DFT results

r2SCAN meta-GGA predicts that Fe substituting for Zn in Sc4ZnN3 (space group P63/mmc) (25% Fe) has a density of states within about 0.4 eV of the Fermi level of 0.349 states/eV per atom and a largest spin moment on one atom of 2.991 μB.
r2SCAN meta-GGA gives a neutral B vacancy in UB2 (space group P6/mmm) (36-atom cell) a density of states within about 0.4 eV of the Fermi level of 1.023 states/eV per atom.
HISS gives a (001) surface slab of hafnium titanium antimonide (HfTi2Sb) (thickness: approx. 8 Å, indexing: ordered cell) a calculated band gap of 0.00 eV.
PET-OMAD-S (machine-learned potential) gives Hf-site Pb (Pb_Hf) in HfNb5C3N3 (space group P3m1, No. 156) (on 1 of 4 sublattice sites) a substitution energy of 7.86 eV.
DFT-LDA gives calcium iron nitride (Ca3FeN3) (space group P6_3/m, No. 176) a density of states within about 0.4 eV of the Fermi level of 0.473 states/eV per atom and a largest spin moment on one atom of 1.619 μB.
MN15-L predicts that Ag-site Y (Y_Ag) in L12 Pt3Ag (12.5% Y-doped) has a density of states within about 0.4 eV of the Fermi level of 0.804 states/eV per atom.
vdW-DF2 predicts that rhombohedral chromium triiodide has a largest spin moment on one atom of 3.074 μB. When it is measured, the ordered moment is 3 μB (for Cr, 4 K, neutron powder diffraction).
DFT-LDA predicts that the (110) facet of Ca-Au-Zn compound CaAuZn3 (space group Cmcm, No. 63) (thickness t = 5.1 Å) (remark: doubtful: it includes the strain energy of another functional's geometry) has a surface energy of 1.21 J/m2.
PET-OMat-S (machine-learned potential) predicts that Pd-site Cu (Cu_Pd) (site 2 of 3) in Y-Sc-Pd compound YSc4Pd5 (space group P4/mmm, No. 123) (on 1 of 20 sublattice sites) has a substitution energy of 1.23 eV.
SOGGA gives magnesium zirconium antimonide (MgZrSb) (space group P4/nmm, No. 129) an energy of formation of -0.58 eV/atom.
r2SCAN+D3(BJ)-ATM predicts that the Y-Cu-Al compound Y2CuAl3 (space group P6_3/mmc, No. 194) has a volume of 19.0 Å³/atom.
DFT-LDA gives the ordered Hg0.5Zn0.5S0.5Se0.5 (010) surface (space group Pm, No. 6) (thickness t = 10.1 Å) an ionization energy of 5.88 eV.
DFT (PBEsol) predicts that the (11-20) facet of V-Mo compound V3Mo2 (space group R-3m, No. 166) (thickness t = 8.5 Å) has a surface energy of 2.95 J/m2.
DFT (PBEsol) predicts that the (010) facet of Mg2GeO4 (magnesium orthogermanate) (space group Pbam, No. 55) (thickness t = 9.0 Å) has an ionization energy of 6.48 eV.
DFT (PBEsol) gives scandium palladium antimonide (ScPd6Sb) (space group P4/mmm, No. 123) a volume of 15.5 Å³/atom.
HSE06 hybrid DFT predicts that AgIn2SbTe2 (space group Cmc21) has a calculated band gap of 0.44 eV.